DFT results

L12 Pt3Ag, -0.8% uniaxial strain parallel to [001] | LDA | theoretical band-gap energy 0.00 eV
CuInSn in R-3m | HSE03 | theoretical band-gap energy 0.00 eV
Al3NO3 in R-3m | HSE06 | theoretical band-gap energy 5.86 eV
Zn5CdSe6 in P31m | HSE06 | theoretical band-gap energy 2.25 eV; vs measured: Zn5CdSe6 (alloy, F-43m): band gap = 2.43 eV (295 K, free-exciton photoluminescence)